{"formula": "SnSi5", "sg": "P3m1, trigonal", "xc": "PBEsol", "volume [Å^3/atom]": 22.5}
{"formula": "HfW2TiSi4", "sg": "Pm", "case": "+0.5% biaxial strain in the (001) plane", "xc": "PBEsol", "density of states within about 0.2 eV of the Fermi energy [states/eV per atom]": 0.331, "energy relative to the unstrained structure [meV per atom]": 0.635, "direction-averaged in-plane stress σip (positive for tension) [GPa]": 1.671}
{"formula": "WFeN2", "sg": "P-6m2, hexagonal", "case": "sheared by +1.5% between the [11-20] and [0001] axes", "xc": "SevenNet-l3i5 (machine-learned potential)", "energy relative to the unstrained structure [meV per atom]": 0.216, "τ [GPa]": 0.442}
{"formula": "PbRuSrBaO6", "sg": "I-4, tetragonal", "xc": "PBEsol", "remark": "doubtful: it includes the strain energy of another functional's geometry", "formation energy from the elements [eV atom⁻¹]": -1.82}
{"formula": "MoWSe2Te2", "sg": "Imm2, orthorhombic", "xc": "PBE+D3(BJ)", "conduction-band effective mass [m_0]": 0.49}
{"formula": "monoclinic HfO2", "sg": "P21/c", "case": "+2% uniaxial strain along [010], other dimensions held", "xc": "PBE", "remark": "doubtful", "directionally averaged hole effective mass (harmonic mean) [m_0]": 2.458}
{"formula": "Ni2PdSi3", "sg": "P4mm, tetragonal", "case": "-2% [100] uniaxial strain", "xc": "LDA", "unit-cell parameter c [Å]": 14.35, "density [g/cc]": 7.080, "mean nearest-neighbour distance [Å]": 2.315, "minimum first-shell distance around Pd [Å]": 2.400, "longest Pd–neighbour distance in the first coordination sphere [Å]": 2.761, "⟨ε⊥⟩ [%]": 0.962}
{"formula": "wurtzite GaP", "sg": "P63mc, hexagonal", "xc": "LDA", "remark": "doubtful: it includes the strain energy of another functional's geometry", "energy difference ΔE with respect to the zincblende phase [meV per atom]": 9.54}
{"formula": "Rb2CaHfSe4", "sg": "C2/m", "xc": "HSE06@PBE", "calculated smallest valence-to-conduction band gap at the same k-point [eV]": 2.028}
{"formula": "Mo2W2S3Se5", "sg": "Cm, monoclinic", "case": "+1% equibiaxial strain in (100)", "xc": "GFN1-xTB (tight binding)", "conduction-band effective mass [m_0]": 0.75}
{"formula": "RuW", "sg": "Imma, orthorhombic", "xc": "PBE", "volume [Å^3/atom]": 15.0}
{"formula": "Cd2SbBr", "sg": "P3m1, trigonal", "xc": "LDA", "formation energy from the elements [eV atom⁻¹]": -0.27}
{"formula": "TiSiO4", "sg": "F-43m", "xc": "PBE", "compression modulus [GPa]": 112}
{"formula": "body-centered tetragonal ZnO", "xc": "LDA", "lowest optical phonon frequency at Γ (imaginary shown as negative) [1/cm]": 30.89}
{"formula": "AlInCu2O4", "sg": "P2/m, monoclinic", "xc": "SevenNet-0 (machine-learned potential)", "Hill shear modulus [GPa]": 41.41, "E_Hill [GPa]": 113.2}
{"formula": "Tl3ClBr2", "sg": "P-6m2, hexagonal", "xc": "MACE-MPA-0 (machine-learned potential)", "remark": "without LO-TO splitting", "maximum zone-center phonon frequency (no LO-TO splitting) [1/cm]": 165}
{"formula": "C", "sg": "Fd-3m", "case": "-1.5% biaxial strain in the (001) plane, other dimensions held", "experimental value": "unstrained C (diamond, Fd-3m): static permittivity = 5.7 (CVD)", "xc": "PBE", "static dielectric constant κ": 5.8}
{"formula": "VZr2S2Se4", "sg": "C2/m", "xc": "PBEsol", "calculated band gap [eV]": 0.00}
{"formula": "Cu3AuO8", "sg": "Amm2, orthorhombic", "case": "at a pressure of 4 GPa", "xc": "LDA", "volume [Å^3/atom]": 9.3}
{"formula": "AuCdPb8", "sg": "C222", "xc": "PET-OMat-S (machine-learned potential)", "remark": "without LO-TO splitting", "maximum zone-center phonon frequency (no LO-TO splitting) [1/cm]": 120}
{"formula": "Ni3Co3FeMn", "sg": "P-4m2, tetragonal", "xc": "r2SCAN", "net magnetic moment μ [μB/atom]": 1.75}
{"formula": "TaVC2", "sg": "P-6, hexagonal", "case": "+1.2% equibiaxial strain in (11-20)", "xc": "PBE", "unit-cell parameter c [Å]": 5.954, "density [g/cc]": 9.578, "mean nearest-neighbour distance [Å]": 2.071, "minimum first-shell distance around Ta [Å]": 2.148, "longest Ta–neighbour distance in the first coordination sphere [Å]": 2.255, "out-of-plane strain normal to (11-20) [%]": -1.582}
{"formula": "MoWS2Se2", "sg": "P-6m2, hexagonal", "case": "-1.5% equibiaxial strain in (0001)", "experimental value": "MoWS2Se2 (alloy, P63/mmc): optical gap = 1.74 eV (nanostructure, UV-Vis absorbance)", "xc": "HSE06", "calculated smallest valence-to-conduction band gap at the same k-point [eV]": 1.167}
{"formula": "Cr2MnO4", "sg": "I41md, tetragonal", "experimental value": "Cr2MnO4 (phase not stated): saturation moment per atom = 0.171 μB (4.2 K, measured at 10 kOe)", "xc": "PBE", "net magnetic moment μ [μB/atom]": 0.00}